DFT results

| Compound | Symmetry | Case | experiment | Method | Remark | Result |
|---|---|---|---|---|---|---|
| Al3Np | #221 | uniaxial [110] strain of +1.5% | unstrained Al3Np (Pm-3m): ordered moment = 1.3 μB (polycrystal, for Np, neutron diffraction and 237Np Mössbauer spectroscopy) | LDA (VWN) | not the ground state | density of states N(E) averaged over approximately EF ± 0.2 eV 1.991 states/eV per atom; mean Fermi speed 1.164 10⁵ m/s; spin polarization near the Fermi level 74.31 %; max. atomic spin moment ms 3.338 μ_B |
| Rh7Au | #225 | - | - | r2SCAN | doubtful | C12 198.7 GPa; Poisson's ratio (Hill) 0.293; polycrystalline longitudinal elastic wave velocity vl 5.648 km s⁻¹ |
| V2Se3 | C2/m | - | - | rVV10 | - | lowest zone-centre optic mode frequency (negative when imaginary) 72.76 cm⁻¹ |
| Pb2TeSe6 | #12 | - | - | LDA | - | density of states N(E) averaged over approximately EF ± 0.2 eV 0.277 states/eV per atom |
| GaInRb2As2O | #8 | at a pressure of 1 GPa | - | WC | - | me* 0.14 m0 |
| Ni3Nb | #59 | uniaxial [100] strain of -1% | unstrained Ni3Nb (Pmmn): volume = 12.32 Å³/atom (diffraction) | HSE06 | - | volume per atom 11.9 Å³ per atom |
| Cu2Te2Se | #12 | - | - | HSE06 | doubtful: it includes the strain energy of another functional's geometry | heat of formation 0.00 eV atom⁻¹ |
| Ni5RuWNb | #25 | - | - | MACE-MPA-0 (machine-learned potential) | - | heat of formation -0.11 eV atom⁻¹ |
| InAg3P2O8 | #12 | +3% biaxial strain parallel to (001) | - | HSE06 | - | me* 0.41 m0 |
| Nb6Pd7 | R-3m | - | - | r2SCAN | - | heat of formation -0.16 eV atom⁻¹ |
| WNa2F6 | #71 | - | - | LDA+U | - | calculated band gap 0.00 eV |
| InGaAlSb3 | Cm | -1.5% uniaxial strain along [001] | - | SevenNet-0 (machine-learned potential) | - | volume per atom 32.1 Å³ per atom |
| Pt6Sr2Si | #12 | - | - | HSE06 | - | density of states N(E) averaged over approximately EF ± 0.2 eV 0.242 states/eV per atom |
| Ru6Ir | #166 | - | - | SG4 | - | heat of formation 0.08 eV atom⁻¹ |
| Gd2Si2O7 | C2/m | - | Gd2Si2O7 (orthorhombic, type E, Pna21): density = 5.47 g/cm³ | PBEsol | - | length of lattice vector a 6.947 Å; b-axis length 9.084 Å; unit cell dimension c 4.750 Å; D_calc 5.459 g cm⁻³; mean nearest-neighbour distance 1.752 Å; conventional unit cell angle β 101.5 degrees |
| barium platinate | #194 | in the unit cell of BaNiO3 | - | HSE06 | - | calculated band gap 1.83 eV |
| Sn2CdPb5S8 | #8 | - | - | r2SCAN | - | calculated band gap 0.82 eV |
| MnW2Ti | #129 | +2.4% biaxial (001) strain at constant perpendicular cell length | - | MGGAC | - | density of states N(E) averaged over approximately EF ± 0.2 eV 0.525 states/eV per atom |
| Sn5S2SeTe2 | #107 | - | - | LAK | - | optical reflectance for 589 nm light 50.77 %; refractive index at a wavelength of 589 nm 3.892; optical constant k at λ = 589 nm 2.773; refractive index at a wavelength of 193 nm 0.903; optical constant k at λ = 193 nm 1.854 |
| Al4Cu3Ir | #65 | - | - | MACE-MPA-0 (machine-learned potential) | without LO-TO splitting | highest Γ-point phonon frequency 349 cm⁻¹ |
| Sn2CuV | #123 | - | - | PBEsol | not the ground state; doubtful | C13 98.85 GPa; C33 166.1 GPa; C44 27.43 GPa; Poisson's ratio (Hill) 0.400; polycrystalline longitudinal elastic wave velocity vl 4.072 km s⁻¹; polycrystalline shear wave velocity 1.665 km s⁻¹ |
| FeTi2N | #166 | - | - | LDA | - | volume per atom 11.0 Å³ per atom |
| Os7W6 | #166 | - | - | PBEsol | - | density of states N(E) averaged over approximately EF ± 0.4 eV 0.829 states/eV per atom |
| SnGe4S2Te3 | #107 | - | - | PBEsol | - | volume per atom 24.9 Å³ per atom |
| CoKCs2C6N6 | #225 | - | - | HSE06 | - | calculated band gap 6.83 eV |
| Sc4PdPt2Ga | R-3m | - | - | PBEsol | - | volume per atom 17.6 Å³ per atom |
| chromium(II) bromide | #36 | - | - | LDA | not the ground state | magnetic moment per atom 1.33 μB per atom |
| Ni2CoMgB | #123 | - | - | HSE06 | - | volume per atom 10.9 Å³ per atom |
| VTlBr6 | #216 | - | - | TASK | - | calculated band gap 0.67 eV |
| K4Ge4As2SbP | Cm | - | - | LAK | doubtful: it includes the strain energy of another functional's geometry | heat of formation -0.34 eV atom⁻¹ |
| Pt6Cd2Si | #12 | - | - | HISS | - | calculated band gap 0.00 eV |
| Hg6TeS5 | #157 | - | - | HSE06 | doubtful: it includes the strain energy of another functional's geometry | heat of formation -0.20 eV atom⁻¹ |